Formula & Symmetry & Case & Functional & Remark & Result & observed \\
\hline
SnPbO2 & P4/nmm & - & PBE+D3(BJ) & - & lattice constant a 3.921 Å; lattice constant c 9.838 Å; density 7.857 g/cm³; mean distance to the nearest neighbour 2.275 Å; mean spacing of the layers 4.919 Å & - \\
NbTi3C2 & Imm2 & Ta on the Ti site (site 2 of 3), 16.7% Ta substitution & DFT (r2SCAN) & - & density of states within about 0.4 eV of the Fermi level 0.614 states/eV per atom & - \\
FeLiAs (100) & P4/nmm & d_slab = 7.6 Å & DFT (r2SCAN) & - & density of states within about 0.2 eV of the Fermi level 0.452 states/eV per atom; spin polarisation near the Fermi level 22.15 %; largest spin moment on one atom 2.523 μB & - \\
Bi2SnMg & R3m & Sb on the Sn site, 1-in-7 replacement & DFT (PBE) & - & lattice constant a 4.864 Å; lattice constant c 22.36 Å; mean distance from the doped site to its 4 nearest neighbours 3.054 Å; change in volume per atom -0.597 % & - \\
1T-SnSe2 & P-3m1 & freestanding sheet, 1L & r²SCAN+rVV10 & - & ionization potential 6.31 eV & - \\
NbLi3Te2S2 & Cmm2 & - & PET-OMAD-S (machine-learned potential) & - & transverse speed of sound in a polycrystal 1.220 km/s; elastic Debye temperature 130.0 K & - \\
In2PSb & R3m & (11-20) surface, 8.8 Å film & DFT (PBE) & doubtful: it includes the strain energy of another functional's geometry & surface energy 0.33 J/m2 & - \\
ZrS2 (001) & P2_1/c & d_slab = 9.3 Å & DFT (PBE) & - & electron affinity 4.19 eV & - \\
Al2NP & R3m & (11-20) surface, 10.3 Å film & DFT (r2SCAN) & - & ionization potential 5.08 eV & - \\
AgAl3 & P4/mmm & Si substituting for Al (next to 4 Ag and 8 Al), under -1% of biaxial strain in the (001) plane, 4.17% Si & RPBE+D3 & - & density of states within about 0.4 eV of the Fermi level 0.308 states/eV per atom & - \\
2H-GaAs (11-20) & - & d_slab = 12.0 Å & PBE+D3(BJ) & - & ionization potential 4.86 eV & GaAs (phase not stated): ionisation energy = 5.47 eV (photothreshold) \\
NbTaLi2O6 & R3 & - & DFT (PBE) & - & shear modulus (Hill average) 71.72 GPa; Young's modulus (Hill average) 178.1 GPa; Poisson's ratio (Hill average) 0.242; longitudinal speed of sound in a polycrystal 5.994 km/s; transverse speed of sound in a polycrystal 3.498 km/s; elastic Debye temperature 521.4 K & - \\
Sn3GeI8 & R-3m & - & rVV10 & - & hole mass (harmonic mean over directions) 0.807 m_e; shear modulus (Hill average) 6.99 GPa; Young's modulus (Hill average) 18.44 GPa; elastic constant C11 29.24 GPa; elastic constant C12 12.39 GPa; elastic constant C13 11.26 GPa & - \\
Mo3Ru3Co & R3m & - & DFT (PBEsol) & - & formation energy 0.18 eV/atom & - \\
In2Sb2Se3Te3 & Cm & sheet, 2 layers & DFT-LDA & - & work function 5.44 eV & - \\
VGeO4 (010) & Cmmm & d_slab = 12.9 Å & DFT (PBEsol) & - & magnetic moment 0.16 μB/atom & - \\
Li2NaKSe2 & P4mm & - & DFT (PBE) & - & calculated widest gap near the Fermi level 2.152 eV; calculated gap between filled and empty levels 2.152 eV & - \\
CaNiZnP2 & I-4m2 & - & DFT (PBE) & - & calculated band gap 0.00 eV & - \\
2H-CuGaO2 & P63/mmc & (10-10) surface, 7.6 Å film & DFT (PBEsol) & - & calculated smallest direct gap 1.347 eV & bulk CuGaO2 (Pna21): band gap = 1.47 eV (powder, diffuse reflectance absorption edge) \\
BiSbTe3 & C2/m & freestanding sheet, 1L & HSE06@PBE & - & calculated band gap 1.25 eV & - \\
VSc2N3 & P-3m1 & Hf on the vanadium site, 1-in-4 replacement & DFT-LDA & - & density of states within about 0.4 eV of the Fermi level 0.335 states/eV per atom & - \\
Ga3InLi4Se8 & R3m & - & optB88-vdW & doubtful: it includes the strain energy of another functional's geometry & energy of mixing from LiInSe2 and LiGaSe2 in the R3m structure 1.081 meV/atom & - \\
FeCuSe2 (11-20) & P3m1 & d_slab = 3.9 Å & DFT (PBE) & doubtful & magnetic moment 0.76 μB/atom & - \\
vacancy-ordered double perovskite PtK2Br6 & - & Se on the Br site, 1-in-24 replacement & DFT-LDA & - & substitution energy 2.08 eV & - \\
BiSb3Te6 & - & neutral Te-on-Sb antisite (site 1 of 3) in a sheet, 20-atom cell & hybrid DFT (HSE06) & doubtful & net spin moment of the cell 0.000 μB; largest spin moment on one atom 0.000 μB & - \\
GeSi3O8 & C2/m & N on the O site (site 2 of 3), 6.25% N substitution & HSE06@PBE & - & calculated gap between filled and empty levels 2.927 eV; net spin moment of the cell 1 μB; largest spin moment on one atom 0.292 μB & - \\
ZrHf2S2Se4 & Cm & freestanding sheet, 1L & optB88-vdW & doubtful & electron effective mass 0.40 m_e & - \\
WCo & P-6m2 & - & DFT (r2SCAN) & doubtful: it includes the strain energy of another functional's geometry & formation energy 0.39 eV/atom & - \\
AgLi & - & thin (10-10)-oriented layer, thickness ≈ 8 Å, Zn substituted for the outermost Li & DFT (PBE) & - & work function 4.15 eV & - \\
CsI3 (001) & Pnma & d_slab = 5.0 Å & DFT (r2SCAN) & - & electron affinity 3.93 eV & - \\
Ti4CN3 & R-3m & - & DFT (PBEsol) & - & density of states within about 0.4 eV of the Fermi level 0.359 states/eV per atom & - \\
Al3P2As & Pmn21 & - & DFT (PBE) & - & hole mass (harmonic mean over directions) 0.403 m_e; shear modulus (Hill average) 44.63 GPa; Young's modulus (Hill average) 112.3 GPa & - \\